1. Ta<sub>3</sub>Co<sub>2</sub>Cu in P-3m1, trigonal: r2SCAN+rVV10 volume per atom 14.1 Å^3/atom
2. Sr2GaNbO6 in I4/m: r2SCAN meta-GGA density 5.876 g/cm3, mean nearest-neighbour (NN) spacing 2.111 Å, lattice parameter a 5.561 Å, cell parameter along the c axis 7.928 Å, mean distance between the niobium site and the 6 closest atoms 1.980 Å [lab value: a = 5.575 Å (X-ray powder diffraction)]
3. TiNi2 in Cmcm, -1% uniaxial strain along [010]: HSE06 hybrid DFT (remark: doubtful) volume per atom 12.1 Å^3/atom
4. Mg<sub>2</sub>Pd<sub>3</sub>Ga in P-3m1, trigonal: HSE06 hybrid DFT average DOS within approximately ±0.2 eV of the Fermi level 0.314 states/eV per atom